Computed values

With HISS, we obtain for AlCoRhNi (Pmmm) a density of states within about 0.4 eV of the Fermi energy of 0.264 states/eV per atom, an electron spin polarization in an energy window around E$_F$ of -30.82 % and a highest spin moment of any atom of 2.102 μB. Calculations on ZnGeO3 (P-1) (on the lattice of ZnTiO3) with HISS yield a calculated band-gap energy of 5.0 eV. Calculations on NaInTe$_2$ (P-4m2, #115) with PBEsol yield an isotropic shear modulus μ (Hill approximation) of 3.27 GPa, a VRH-averaged elastic modulus E of 9.39 GPa and a ν$_{VRH}$ of 0.437. With PET-OMat-S (machine-learned potential), we obtain for V$_2$IrC (R3m, #160) a volume per atom of 12 Å³ per atom. With PBEsol, we obtain for Se (C2, #5) a Θ$_D$ (elastic) of 217.4 K. In the lab, Se (hexagonal, P3121) shows a Debye temperature of 151.9 K (from elastic constants, from measured room-temperature elastic constants). Calculations on Pb5GeTe6 (C2/m) with PBEsol yield a lowest zone-center optical phonon frequency (negative if imaginary) of -29.82 cm-1. With PBE0, we obtain for palmierite-type Ba$_3$V$_2$O$_8$ a calculated band-gap energy of 6.2 eV. When it is measured, the band gap is 3.57 eV (powder, UV-vis diffuse reflectance). With rSCAN, we obtain for ZrPtZn$_2$ (F-43m, #216) a density of states within about 0.2 eV of the Fermi energy of 0.390 states/eV per atom and an avg. Fermi velocity v$_F$ of 3.786 10⁵ m/s.